First-principles data

| Crystal | Symmetry | Case | measured | Theory | Result |
|---|---|---|---|---|---|
| Zr2CS MAX phase | - | biaxially strained by +1.2% in the (11-20) plane | unstrained Zr2CS (P63/mmc): volume = 15.12 Å³/atom (diffraction) | PET-OMAD-S (machine-learned potential) | volume 15.3 Å³ per atom |
| NiPtGe2 | #26 | biaxially strained by -0.8% in the (001) plane | - | DFT-PBE | d_max from Ge to its first coordination shell 2.953 angstrom; εzz (z normal to the (001) plane) 0.905 % |